## Ag2AuIn3O6 (C2/m)
r2SCAN+rVV10 results
atomic volume: 14.6 Å3/atom

## Ag7CdIn4 (C2/m)
r²SCAN results
atomic volume: 20.0 Å3/atom

## monoclinic niobium(IV) telluride (C2/m)
optB86b-vdW results
atomic volume: 26.2 Å3/atom
experiment: volume 26.20 Å³/atom (diffraction)

## Cs₂GaAlTe₄ (C2)
HSEsol results
atomic volume: 40.0 Å3/atom

## PbHfO₄ (P2₁2₁2)
r²SCAN results
atomic volume: 12.9 Å3/atom

## sodium bismuth disulfide (C2/c)
r2SCAN+rVV10 results
atomic volume: 23.5 Å3/atom

## Co3Ge (Fm-3m)
r²SCAN results
atomic volume: 11.3 Å3/atom

## Ti₄Ni₁₁Pt (C2/m)
r²SCAN results
atomic volume: 11.8 Å3/atom

## Cd₂Al₄Cr₃Te₁₂ (C2/m)
r2SCAN+rVV10 results
atomic volume: 30.5 Å3/atom

## CoNiPt (P2/m)
r²SCAN results
atomic volume: 12.5 Å3/atom

## Pt₄Ge₈P (P4mm)
r²SCAN results
atomic volume: 19.0 Å3/atom

## FeRh3 (Pm-3m)
r²SCAN results
atomic volume: 13.5 Å3/atom

## Ba₈NiPt₇Si₈ (R3)
r²SCAN results
atomic volume: 24.5 Å3/atom

## Ce₄Os₇ (P-3m1)
r²SCAN results
atomic volume: 19.7 Å3/atom

## PaVSiO₇ (P2₁3)
r²SCAN results
atomic volume: 18.4 Å3/atom

## calcium silicofluoride (P6₃/m)
r²SCAN results
atomic volume: 13.0 Å3/atom

## Ba2ZrTiO6 (R-3m)
HSE results
atomic volume: 13.6 Å3/atom

## selenium monosulfide (P3₂21)
r²SCAN results
atomic volume: 28.4 Å3/atom

## Co₈Zn₃Ge₅ (Pm-3m)
r²SCAN results
atomic volume: 11.6 Å3/atom

## TlBa2BiO6 (P21/c)
r²SCAN results
atomic volume: 15.9 Å3/atom

## Cd₄Te₂SeS (I-4)
r2SCAN+rVV10 results
atomic volume: 30.4 Å3/atom

## TaMo₃Au₂ (P2₁/m)
r²SCAN results
atomic volume: 16.6 Å3/atom

## MgTi2ON2 (P4/nmm)
r²SCAN results
atomic volume: 9.5 Å3/atom

## BiSc3(BO3)4 (R3)
r²SCAN results
atomic volume: 11.0 Å3/atom